Simulation summary

[PBEsol] Co2Si3Ge (space group Pn-3m): Γ-point frequency of the computational cell's topmost phonon branch = 360.4 cm-1, ΔH_mix relative to CoSi2 (Fm-3m) and CoGe2 (Fm-3m) = 33.67 meV per atom
[PBEsol] CaMgSe2 (space group C2/m): reciprocal of the direction-averaged inverse hole effective mass = 0.389 m0, G_VRH = 12.47 GPa, Hill-averaged Young's modulus = 34.21 GPa, Γ-point frequency of the computational cell's topmost phonon branch = 281.4 cm-1, Voigt-Reuss-Hill Poisson ratio ν_VRH = 0.371, aggregate compressional wave velocity V_P = 4.261 km s⁻¹
[OFR2] monoclinic Pd3TeS3Se2 (space group Cm): cell volume per atom = 19.0 Å³/atom
[HSE06] tetragonal Mn3Co4Pb (space group I4/mmm) (remark: doubtful): cell volume per atom = 14.9 Å³/atom
[BEEF-vdW] orthorhombic In4GaPAs4 (space group Imm2): lowest zone-centre optic mode frequency (negative when imaginary) = 42.20 cm-1
[r2SCAN] rhombohedral Mg4N2BrI (space group R-3m): cell volume per atom = 16.4 Å³/atom
[PET-OMat-S (machine-learned potential)] monoclinic Cu2CaSnSe3S (space group Cm): bulk modulus K = 49 GPa
[PBEsol] BaCaIn2N2 (space group Imma): density of states within about 0.4 eV of the Fermi energy = 0.195 states/eV per atom
[PBEsol] YScIn2N4 (space group R-3m) (remark: without LO-TO splitting): highest optical phonon frequency at Γ = 579 cm-1
[PBEsol] tetragonal Ba2RuRhGe2 (space group P-4m2): lowest zone-centre optic mode frequency (negative when imaginary) = 72.05 cm-1
[GFN1-xTB (tight binding)] triclinic Cu2HgBrCl2I (space group P1): calculated smallest valence-to-conduction band gap at the same k-point = 2.197 eV
[WC] tetragonal RbMg4Sb3 (space group P4/mmm), under 2 GPa pressure: cell volume per atom = 28.7 Å³/atom
[r²SCAN+SOC] cubic RuAg (space group Pm-3m): density of states within about 0.2 eV of the Fermi energy = 1.508 states/eV per atom, avg. Fermi velocity v_F = 3.496 10⁵ m/s
[r2SCAN] tetragonal Pd2Ni2GeSi (space group P4mm): lowest zone-centre optic mode frequency (negative when imaginary) = 113.1 cm-1
[rVV10] triclinic TiSe2Cl2 (space group P-1) (remark: doubtful): m_e* = 2.53 m0
[HSE06] Ga3Al3P4Bi2 (space group Pmm2): calculated smallest valence-to-conduction band gap at the same k-point = 0.870 eV
[LDA (VWN)] rhombohedral PdAl (space group R-3m): density of states within about 0.4 eV of the Fermi energy = 0.325 states/eV per atom
[r2SCAN] trigonal Mg2TiO4 (dimagnesium titanate) (space group P-3m1): density ρ = 3.363 g cm⁻³, average nearest-neighbor distance ⟨d_NN⟩ = 1.886 Å, unit-cell parameter a = 6.000 Å, c-axis length = 5.083 Å, ⟨d_NN⟩ (Ti site, 4-fold coordination) = 1.823 Å; vs experimental value: Mg2TiO4 (spinel, Fd-3m): density 3.53 g/cm³ (X-ray density)
[PBEsol] trigonal SrCoO6Br (space group P312): bulk modulus K = 111 GPa
[rev-vdW-DF2] orthorhombic BaCu2GeSe4 (space group I222), +1.5% (001) biaxial strain: calculated E_gap = 0.00 eV; vs experimental value: unstrained BaCu2GeSe4 (trigonal, P31): band gap 1.88 eV (single crystal)
[r2SCAN] ZrNbV4 (space group F-43m), -0.5% uniaxial strain along [111]: calculated E_gap = 0.00 eV
[r2SCAN] monoclinic MgHg2ZnTe3S (space group Cm): ΔH_f = -0.54 eV per atom
[PBEsol] cubic La2PdCu (space group Fm-3m): density of states within about 0.2 eV of the Fermi energy = 1.003 states/eV per atom
[PET-OMAD-S (machine-learned potential)] monoclinic BaAs2Sb (space group C2/m): cell volume per atom = 29.7 Å³/atom
[LDA] 3R-copper indium oxide, shear strain of +1.2% between the [11-20] and [1-100] directions (remark: without LO-TO splitting): highest optical phonon frequency at Γ = 676 cm-1; vs experimental value: unstrained CuInO2 (3-layer polytype, R-3m): highest zone-centre phonon 678 cm⁻¹ (powder, Raman)
[PET-OMAD-S (machine-learned potential)] tetragonal Hf3Te2 (space group I4/mmm) (remark: doubtful: it includes the strain energy of another functional's geometry): ΔH_f = -0.63 eV per atom
[PET-MAD-S 1.6 (machine-learned potential)] KAlSi (space group P-6m2): lowest zone-centre optic mode frequency (negative when imaginary) = 116.5 cm-1, average lattice thermal conductivity at 300 K = 12.17 W/mK, κ_lat ⊥ c at 300 K = 16.28 W/mK, lattice contribution to the c-axis thermal conductivity at 300 K = 3.949 W/mK, κ_l,avg (300 K, no isotope scattering) = 12.47 W/mK
[HSE12s] trigonal Ru2NiAl3 (space group P-3m1), under 5 GPa pressure: calculated E_gap = 0.00 eV
[r²SCAN+SOC] rhombohedral In2LuAlSe6 (space group R3): ΔH_f = -1.04 eV per atom
[r2SCAN] rhombohedral NbCr2C2 (space group R-3m), uniaxial [1-100] strain of +0.75%: ⟨ε_⊥⟩ = -0.190 %
[LDA] cubic Ti2RuCu (space group Fm-3m): lowest zone-centre optic mode frequency (negative when imaginary) = 146.0 cm-1
[WC] tetragonal W2Ru (space group P4/mmm): density of states within about 0.2 eV of the Fermi energy = 1.163 states/eV per atom